First-principles data

rev-vdW-DF2 gives Ti substituting for Sb (site 1 of 2) in GeSb2S4 [R3m] (1 in 8) (remark: doubtful) a total spin moment m_s of the cell of 0.332 Bohr magnetons and a maximum local spin moment of 0.185 Bohr magnetons.
DFT-PBE gives the point defect Na_{Hf} in hexagonal Hf1 N2 Zr1 [P-6m2] (11.1% Na) (remark: doubtful: the average over energy may be far from the value at the Fermi level itself, and can even change the other way) a DOS near E_F (about ±0.4 eV) of 0.259 states/eV per atom.
DFT (LDA) gives the point defect V_{Cd}^0 in chalcopyrite cadmium tin arsenide (32-atom cell, from the pure elements) (remark: doubtful: it includes the strain energy of another functional's geometry) an energy of formation of 2.3 eV.
RPBE gives the (110) surface of FeNiB2 [Amm2] (6.2 Å film) a work function of 5.1 eV.
PW91 gives the (001) surface of Co [Fm-3m] (10.4 Å film) a DOS near E_F (about ±0.2 eV) of 1.103 states/eV per atom, a spin polarization near the Fermi level of -74.05 % and a maximum local spin moment of 1.837 Bohr magnetons.
DFT-PBE gives the point defect V_{Cu}^0 in tetragonal Al2 Cu1 Ni1 [P4/mmm] (32-atom cell) a DOS near E_F (about ±0.4 eV) of 0.267 states/eV per atom.
DFT-PBE predicts that the trigonal Pd1 Pt1 Sb1 Sn1 (11-20) surface [P3m1] (8.2 Å film) has a DOS near E_F (about ±0.2 eV) of 0.564 states/eV per atom.
PET-OMAD-S (machine-learned potential) predicts that the (010) surface of In2Ga2AlP5 [Cm] (4.0 Å film) has a surface formation energy of 0.7 J/m2.
DFT-PBEsol predicts that a neutral Nb vacancy in Nb3Sb [Pm-3n] (32-atom cell) has a DOS near E_F (about ±0.4 eV) of 0.694 states/eV per atom.
DFT-PBEsol gives the (100) surface of orthorhombic ZrTiO4 (zirconium titanate) [Pmn21] (7.8 Å film) an ionization potential of 7.4 eV.
PW91 predicts that the monoclinic Lu1 O3 Sc1 (001) surface [C2/m] (5.9 Å film) has a conduction band minimum below the vacuum level of 2.3 eV.
DFT-PBEsol gives monoclinic Ag2 Ga2 S3 Se1 [C2] (remark: doubtful) an ε_s of 11.
DFT (LDA) gives the point defect Al_{Pb} in β-lead(II) oxide (1 in 16) (remark: doubtful: it includes the strain energy of another functional's geometry) an energy of substitution of -2.1 eV.
HSE06@PBE predicts that the (001) surface of monoclinic ZnSnO3 (zinc metastannate) [C2/m] (17.4 Å film) has a theoretical energy gap of 3.1 eV. As measured, bulk ZnSnO3 (R-3) has an optical gap of 3.7 eV (at an unstated temperature, by optical absorption).
DFT-PBEsol gives Br substituting for Se (site 1 of 3) in Mg6S2Se3Te [P3m1] (1 in 12) (remark: doubtful: the moment doesn't fit the electron count, so bands are partly filled on this k-mesh) a theoretical largest energy gap near the Fermi level of 1.238 eV and a theoretical electronic gap between occupied and empty levels of 0.000 eV.
DFT-PBEsol predicts that tetragonal Hf1 O8 Si1 Sn1 Ti1 [I-4m2] has a mass per unit volume of 6.136 g/cc, a nearest-neighbor distance averaged over all atoms of 1.819 angstrom, a lattice parameter along the a axis of 6.491 angstrom, a c-axis length of 6.436 angstrom, a mean separation ⟨d⟩ between hafnium and its 4 closest neighbors of 2.094 angstrom and a mean separation ⟨d⟩ between titanium and its 4 closest neighbors of 1.922 angstrom.
rVV10 predicts that a freestanding sheet of 1T-tantalum disulfide (3 layers) has a DOS near E_F (about ±0.2 eV) of 0.554 states/eV per atom.
DFT-PBEsol gives the monoclinic Al2 In3 P4 Sb1 (010) surface [Cm] (8.2 Å film) an ionization potential of 5.3 eV.
PET-OMat-S (machine-learned potential) predicts that Pd substituting for Pt (site 2 of 8) in Pt2GeSi [Pm] (1 in 16) has an energy of substitution of 0.1 eV.
DFT (LDA) gives a sheet of In2SeS [R3m] (4 layers) (remark: doubtful) a conduction band minimum below the vacuum level of 4.9 eV.
DFT-PBE predicts that trigonal Mo3 N4 Ti1 [P-3m1] (under +2% of biaxial strain in the (0001) plane) has a DOS near E_F (about ±0.4 eV) of 0.417 states/eV per atom.
DFT (LDA) predicts that the (100) surface of orthorhombic CaSb2 (calcium diantimonide) [Cmcm] (11.4 Å film) has a work function of 3.9 eV.
WC gives the monoclinic Co1 Fe2 Mn1 Ni2 (001) surface [P2/m] (12.2 Å film) a work function of 4.7 eV.
DFT-PBE predicts that the (001) surface of open-framework silicon (Si24) (6.4 Å film, hydrogen-capped) has a theoretical smallest valence-to-conduction band gap at the same k-point of 0.779 eV. Experiment gives bulk Si (Cmcm) a smallest direct gap of 1.51 eV (single crystal, optical absorption).